Simulation summary

Mo1 S1 Se1 [Cm, monoclinic], two-dimensional (2D) nanosheet, 1 layer | MACE-MPA-0+D3(BJ) (machine-learned potential) | energy of cleavage: 0.54 J/m2
SnGeBi2Sb2Te8 [P2] | PET-OMat-S (machine-learned potential) | formation energy from the elements: -0.09 eV per atom
Hf1 N2 Ti1(11-20) slab [P-6m2, hexagonal], 6.0 Å film | LDA | vacuum work function: 4.00 eV
face-centered cubic titanium(110) slab, 10.0 Å film | PW91 | vacuum work function: 3.36 eV; vs expt.: Ti (P63/mmc): work function 4.33 eV
C1 Si1 Ti2(100) slab [P2_1/m, monoclinic], 14.0 Å film | PBE | mean nearest-neighbour distance: 2.199 Å | z_max − z_min of the slab's atomic positions: 12.22 Å | smallest interatomic separation: 2.069 Å
Cl1 Lu1 O3 Ti1(100) slab [C2/m, monoclinic], 4.8 Å film | CHGNet 0.3.0+D3(BJ) (machine-learned potential) | surface energy σ: 0.88 J/m2
Sb2 Sn1 Te4 [R-3m, rhombohedral], two-dimensional (2D) nanosheet, 2 layers | LAK | calculated band gap Eg: 0.46 eV
Li2GeO3 [Cmc21] | HSE06@PBE | calculated Eg^dir: 5.714 eV; vs expt.: optical gap 6.0 eV